Fe4KO7 (#149), element: K by the filling of voids (a learned potential's choice of filling) => K atoms taken up per formula unit 1
SnGa3Au2 (#224) by DFT (r2SCAN) => formation energy -0.15 eV per atom
FeTlSe2 (#12) by DFT (r2SCAN) => net moment per magnetic atom with spins free to turn 0.00 μB
Al2Zn3Te6 (#25) by HSEsol => volume 29.5 Å³ per atom
CrKF3 (#140) by r2SCAN+U fit to orders => Curie-Weiss temperature by the fit to orders 133 K [lab value: Curie-Weiss temperature = 2.7 K (magnetic susceptibility)]
Li2BeSiO4 (I-42m) by DFT (r2SCAN) => volume 8.6 Å³ per atom [lab value: Li2BeSiO4 (Pc): volume = 8.88 Å³/atom (diffraction)]
U2KO6 (#100) by r2SCAN+U => computed band gap 1.48 eV
Cu2Rh (#164) by DFT (r2SCAN) (remark: the magnetic order is undecided) => largest atomic moment 0.29 μB, magnetisation 0.00 T, size of the spin polarisation at Fermi level 0.0 %, lead of parallel spins over the best other order -1 meV per magnetic atom